DFT results

Cd2HgS2Se (space group Imm2) by SevenNet-0+D3(BJ) (machine-learned potential) (remark: without LO-TO splitting) -> maximum zone-center phonon frequency (no LO-TO splitting) 275 cm-1
CrMoO3S3 (space group Pm) by PET-OMAD-S+D3(BJ) (machine-learned potential) (remark: without LO-TO splitting) -> maximum zone-center phonon frequency (no LO-TO splitting) 944 cm-1
Pb2Zn3S4Se (space group Imm2) by PET-OMat-S (machine-learned potential) (remark: without LO-TO splitting) -> maximum zone-center phonon frequency (no LO-TO splitting) 289 cm-1
Ba6N2PSb (space group P4/mmm) by PET-OMat-S (machine-learned potential) (remark: without LO-TO splitting) -> maximum zone-center phonon frequency (no LO-TO splitting) 352 cm-1
ordered Mg0.75Zn0.25Se (space group Pm-3m) by r2SCAN (remark: without LO-TO splitting) -> maximum zone-center phonon frequency (no LO-TO splitting) 230 cm-1
ScB7N8 (space group Cm) by PET-OMAD-S+D3(BJ) (machine-learned potential) (remark: without LO-TO splitting) -> maximum zone-center phonon frequency (no LO-TO splitting) 1490 cm-1
O2SnZn (space group P4mm) by rev-vdW-DF2 (remark: without LO-TO splitting) -> maximum zone-center phonon frequency (no LO-TO splitting) 520 cm-1
PbRu3O8 (space group Cmmm) by SevenNet-0 (machine-learned potential) (remark: without LO-TO splitting) -> maximum zone-center phonon frequency (no LO-TO splitting) 602 cm-1
Si3TaV4 (space group I4/mcm) by PET-OMAD-S (machine-learned potential) (remark: without LO-TO splitting) -> maximum zone-center phonon frequency (no LO-TO splitting) 489 cm-1
Ti2Co3Al3 (space group P-4m2) by PET-OMat-S (machine-learned potential) (remark: without LO-TO splitting) -> maximum zone-center phonon frequency (no LO-TO splitting) 421 cm-1
HfMn2Si2Zr (space group P-62m) by SevenNet-l3i5 (machine-learned potential) (remark: without LO-TO splitting) -> maximum zone-center phonon frequency (no LO-TO splitting) 384 cm-1
Mo2Se3Te (space group P3m1) by optB88-vdW (remark: without LO-TO splitting) -> maximum zone-center phonon frequency (no LO-TO splitting) 326 cm-1
α-gallium nitride by PBEsol (remark: without LO-TO splitting) -> maximum zone-center phonon frequency (no LO-TO splitting) 677 cm-1; vs expt.: highest zone-centre phonon 692 cm⁻¹ (300 K, inelastic x-ray scattering)
HfN (space group P63/mmc), at 5 GPa by PBE (remark: without LO-TO splitting) -> maximum zone-center phonon frequency (no LO-TO splitting) 664 cm-1
ordered In0.5Ga0.5P (space group P-4m2), on the lattice of InGaAs2 by SevenNet-0 (machine-learned potential) (remark: without LO-TO splitting) -> maximum zone-center phonon frequency (no LO-TO splitting) 265 cm-1; vs expt.: unstrained In0.5Ga0.5P (alloy, F-43m): highest zone-centre phonon 372 cm⁻¹ (infrared transmission)
Al3V3As8 (space group R3) by PET-OMat-S (machine-learned potential) (remark: without LO-TO splitting) -> maximum zone-center phonon frequency (no LO-TO splitting) 346 cm-1
Ir2NbO8Ti (space group Imm2) by MACE-MPA-0 (machine-learned potential) (remark: without LO-TO splitting) -> maximum zone-center phonon frequency (no LO-TO splitting) 709 cm-1
cubic potassium tin iodide, at 8 GPa by PBEsol (remark: doubtful: the k-mesh, or the interpolation on it, may be too coarse; without LO-TO splitting) -> maximum zone-center phonon frequency (no LO-TO splitting) 171 cm-1
GaLuO3 (space group R3) by MACE-MPA-0 (machine-learned potential) (remark: without LO-TO splitting) -> maximum zone-center phonon frequency (no LO-TO splitting) 621 cm-1
CoMoSi (space group F-43m) by PBEsol (remark: without LO-TO splitting) -> maximum zone-center phonon frequency (no LO-TO splitting) 331 cm-1
TiSiO4 (titanium orthosilicate) (space group Cmmm), +1.6% biaxial strain in the (001) plane, other dimensions held by PBE (remark: without LO-TO splitting) -> maximum zone-center phonon frequency (no LO-TO splitting) 790 cm-1
ordered Ta0.5Nb0.5C (space group Cm) by PET-MAD-S 1.6 (machine-learned potential) (remark: without LO-TO splitting) -> maximum zone-center phonon frequency (no LO-TO splitting) 612 cm-1
GeHfN4Si (space group I2_12_12_1) by PET-OMAD-S (machine-learned potential) (remark: without LO-TO splitting) -> maximum zone-center phonon frequency (no LO-TO splitting) 857 cm-1
HfO8SiZr2 (space group C2/m), -3% uniaxial strain along [100] by PBEsol (remark: without LO-TO splitting) -> maximum zone-center phonon frequency (no LO-TO splitting) 816 cm-1
delafossite CuInO2 (space group R-3m) by r2SCAN (remark: without LO-TO splitting) -> maximum zone-center phonon frequency (no LO-TO splitting) 669 cm-1; vs expt.: highest zone-centre phonon 678 cm⁻¹ (3-layer polytype, powder, Raman)
HgZnS2 (space group P3m1) by SevenNet-0 (machine-learned potential) (remark: without LO-TO splitting) -> maximum zone-center phonon frequency (no LO-TO splitting) 290 cm-1
Cr2HfN6Zr3 (space group P-3m1) by MACE-MPA-0 (machine-learned potential) (remark: without LO-TO splitting) -> maximum zone-center phonon frequency (no LO-TO splitting) 456 cm-1
Li2GaAlGe2 (space group R3m), +1.8% shear strain between [11-20] and [0001] by PBE (remark: without LO-TO splitting) -> maximum zone-center phonon frequency (no LO-TO splitting) 360 cm-1
Cu2NiSn (space group F-43m) by PBE (remark: without LO-TO splitting) -> maximum zone-center phonon frequency (no LO-TO splitting) 195 cm-1
PtNiRu2 (space group C2/m) by PET-OMat-S (machine-learned potential) (remark: without LO-TO splitting) -> maximum zone-center phonon frequency (no LO-TO splitting) 224 cm-1
WMo2 (space group Fmmm) by EAM (force field) (remark: without LO-TO splitting) -> maximum zone-center phonon frequency (no LO-TO splitting) 256 cm-1
MoSeTe (space group P-6m2) by rVV10 (remark: without LO-TO splitting) -> maximum zone-center phonon frequency (no LO-TO splitting) 316 cm-1